Computed values

We ran HSE06 on TlAg2AlSe4 in I-4 and found that its computed energy gap is 1.02 eV.

We ran r²SCAN on IrPt3Sb8 in R-3 and found that its computed energy gap is 0.00 eV.

When TiCr6P4 in P-6m2 is calculated with HSE06, the computed energy gap is 0.00 eV.

We ran r²SCAN on Cs2AcNp3O12 in C2/m and found that its computed energy gap is 0.00 eV.

When Sc2GeTe in R-3m is calculated with HSE06, the computed energy gap is 0.00 eV.

When Dy2Zn(SO4)2(TeO3)2 in P-1 is calculated with GW (G0W0@r²SCAN) (remark: 4f levels left out), the computed energy gap is 6.78 eV.

We ran GW (G0W0@r²SCAN) on KH4F5 in I41/a and found that its computed energy gap is 13.31 eV.

We ran HSE06 on MgV6O5F19 in P1 and found that its computed energy gap is 2.99 eV.

We ran r²SCAN on Sr2Pd4CuSi3 in P-4m2 and found that its computed energy gap is 0.00 eV.

When AgMn2Se4 in P2/m is calculated with r²SCAN, the computed energy gap is 0.00 eV.

When C14H23NOSi in P-1 is calculated with r²SCAN+rVV10, the computed energy gap is 5.38 eV.

We ran HSE06 on La3AlTiSe7 in P63 and found that its computed energy gap is 1.31 eV.

When CsMnP2Se7 in C2 is calculated with r²SCAN+rVV10, the computed energy gap is 0.00 eV.

When C16H15NO2S in P-1 is calculated with HSE06, the computed energy gap is 3.59 eV.

We ran HSE06 on Zr4SiC3 in P63/mmc and found that its computed energy gap is 0.00 eV.

We ran HSE06 on KCa2AcSe4 in P2/m and found that its computed energy gap is 2.24 eV.

We ran r²SCAN+rVV10 on K2NaNpBr8 in P2/m and found that its computed energy gap is 1.02 eV.

We ran HSE06 on Y4GeSeS2 in P2/m and found that its computed energy gap is 0.00 eV.

We ran HSE06 on K3Y2PaTe6 in C2/m and found that its computed energy gap is 0.00 eV.

We ran HSE06 on Ca3WO5Cl2 in Pnma and found that its computed energy gap is 5.04 eV.

We ran HSE06 on PdCrTeO6 in P42nm and found that its computed energy gap is 0.00 eV.

We ran HSE06 on YB12H12 in C2/c and found that its computed energy gap is 1.60 eV.

When silver tantalate in R-3 is calculated with HSE06, the computed energy gap is 3.95 eV.

When CaAu6Al3 in P1 is calculated with r²SCAN, the computed energy gap is 0.00 eV.

When K3U2VTe6 in C2/m is calculated with HSE06, the computed energy gap is 0.60 eV.

We ran HSE06 on lead metavanadate in C2/m and found that its computed energy gap is 3.36 eV. Measurements on PbV2O6 (Pnma) find a band gap of 2.6 eV.

When RbLi6(BO3)2F in Pnma is calculated with r²SCAN, the computed energy gap is 5.12 eV.

When MgFe2SbO6 in P1 is calculated with r²SCAN+U, the computed energy gap is 0.96 eV.

When Fr3Co2Br8 in R-3m is calculated with HSE06, the computed energy gap is 0.00 eV.

We ran HSE06 on indium antimonate in P21/c and found that its computed energy gap is 2.74 eV.

We ran HSE06 on K4PaTa3O12 in Im-3m and found that its computed energy gap is 4.14 eV.

We ran HSE06 on K2Ni3Se4 in Fddd and found that its computed energy gap is 1.67 eV.